{"compound": "BaGd2CuO5", "space_group": "Pnma", "method": "r2SCAN+D3", "V/N [Å3/atom]": 13.9, "observed": "volume = 14.16 Å³/atom (diffraction)"}
{"compound": "Zn2MoO4(TeO3)", "space_group": "P21", "method": "B3LYP", "theoretical minimum direct band gap [eV]": 5.17}
{"compound": "kyawthuite (BiO4Sb)", "method": "revPBE", "static relative permittivity": 20.2, "observed": "static permittivity = 19.3 (powder, microwave dielectric measurement)"}
{"compound": "rock-salt CaTe", "space_group": "Fm-3m", "method": "BEEF-vdW", "lattice constant a [Å]": 6.454, "observed": "a = 6.34 Å (rock-salt, 298 K)"}
{"compound": "CsCl-type LuPd", "space_group": "Pm-3m", "method": "RPBE", "V/N [Å3/atom]": 21.1, "observed": "volume = 19.91 Å³/atom (diffraction)"}
{"compound": "pyrite-type NiS2", "space_group": "Pa-3", "method": "r2SCAN+D3", "formation energy from the elements [eV per atom]": -0.46, "observed": "formation enthalpy = -140 kJ/mol (298 K)"}
{"compound": "Nb3Au", "space_group": "Pm-3n", "method": "vdW-DF2", "formation energy from the elements [eV per atom]": -0.03}
{"compound": "monoclinic GaTe", "method": "rev-vdW-DF2", "formation energy from the elements [eV per atom]": -0.33, "observed": "formation enthalpy = -78.8 kJ/mol (298 K, calorimetry)"}
{"compound": "inverse spinel CoGa2O4", "space_group": "Imma", "method": "rev-vdW-DF2", "spin moment of cobalt [Bohr magnetons]": 2.44}
{"compound": "1T-Se2V", "space_group": "P-3m1", "method": "r2SCAN meta-GGA", "spin moment of vanadium [Bohr magnetons]": 1.25}
{"compound": "CsHoTe3Zn", "space_group": "Cmcm", "method": "rVV10", "formation energy from the elements [eV per atom]": -1.08}
{"compound": "Cu6Sn5", "space_group": "C2/c", "method": "DFT (PBEsol)", "formation energy from the elements [eV per atom]": -0.04, "observed": "formation enthalpy = -77.4 kJ/mol (η', 298 K)"}